AgAuAl2S4 [P3m1], 3 + 3 superlattice by DSH => calculated electronic band gap 2.36 eV
CeSnO4 [P4/nmm], 2 + 2 superlattice by MS-PBEl => effective mass of electrons 0.31 m₀
ordered Zr0.5Ti0.5Se2 [P2/m] by r2SCAN+D3(BJ) => V/N 23.7 Å^3/atom [experimental value: volume 23.13 Å³/atom (diffraction)]
Ti2Co4CuRh [P4/mmm], 2 + 2 superlattice by r2SCAN (remark: doubtful) => total magnetic moment per atom 0.47 μ_B/atom
GaTeSiAs, sheet, two layers, turned 180°, Te over As by r2SCAN+D3(BJ) => calculated minimum direct band gap 1.067 eV
BaAgS2 [Cmcm] by HSE06 => ΔEf -1.10 eV atom⁻¹
YSiGe [P6/mmm], 4 + 4 superlattice by PBEsol => near-Fermi-level density of states (DOS, window half-width ≈ 0.4 eV) 0.501 states/eV per atom
NbVC2 [P4/mmm], 1 + 1 superlattice by PBEsol => near-Fermi-level density of states (DOS, window half-width ≈ 0.4 eV) 0.506 states/eV per atom, modulus of rigidity (Hill average) 214.4 GPa, VRH Young's modulus 524.5 GPa, polycrystalline Poisson's ratio ν (Hill average) 0.223, speed of sound (longitudinal, polycrystalline) 9.297 km/s, aggregate shear-wave velocity VS 5.550 km/s